r²SCAN run on K2Ge2CS (P3m1, no. 156) finished: electronic density of states near the Fermi level (within about 0.2 eV) = 0.653 states/eV per atom
PBE run on AsSb (P4/mmm) finished: V/N = 25.5 A^3/atom; vs expt.: AsSb (R-3m): volume 25.35 Å³/atom (diffraction)
PBEsol run on MgSn2CoO4 (Pm, no. 6) finished: electronic density of states near the Fermi level (within about 0.4 eV) = 0.397 states/eV per atom, largest atomic spin magnetic moment = 2.046 Bohr magnetons
PBE run on W3Mn (Pm-3n), on the lattice of W3Re finished: electronic density of states near the Fermi level (within about 0.2 eV) = 0.960 states/eV per atom, spin polarization ratio near the Fermi energy = 57.31 %, largest atomic spin magnetic moment = 1.196 Bohr magnetons
LDA run on CdZnSSe (Pmm2, no. 25), -1% biaxial strain in the (010) plane finished: total energy per atom referenced to zero strain = 1.498 meV per atom, average in-plane stress (tensile positive) = -1.040 GPa
HSE06 run on NiPS3 (C2/m), +0.5% biaxial strain in the (001) plane finished: calculated bandgap = 2.63 eV; vs expt.: unstrained NiPS3 (monoclinic layered, C2/m): band gap 1.8 eV (single crystal, spectroscopic ellipsometry)
rev-vdW-DF2 run on CoNiSi4 (R-3m, no. 166), +3% uniaxial strain along [0001], other dimensions held finished: electronic density of states near the Fermi level (within about 0.2 eV) = 0.208 states/eV per atom, total energy per atom referenced to zero strain = 9.227 meV per atom, applied uniaxial stress (σ > 0 for tension) = 7.375 GPa
PBEsol run on Fe4Pt (R-3m, no. 166) finished: calculated bandgap = 0.00 eV
PBE run on In3Ga2AlSb6 (P3m1, no. 156) finished: V/N = 33.7 A^3/atom
LDA run on La2Zr2O7 (Fd-3m), -2.4% uniaxial strain along [001], other dimensions held finished: directional harmonic mean hole mass ⟨1/mh*⟩⁻¹ = 0.803 mₑ
PBE+D3(BJ) run on Hf3S4Se2 (P-3m1, no. 164), P-3m1 order with 17% unlike pairs finished: crystallographic density Dx = 6.762 g/cc, average nearest-neighbor distance ⟨dNN⟩ = 2.584 Å, unit-cell parameter a = 3.642 Å, c = 17.56 Å
MACE-MPA-0 (machine-learned potential) run on Ba2HfPbO6 (P4/mmm, no. 123) finished: V/N = 15.6 A^3/atom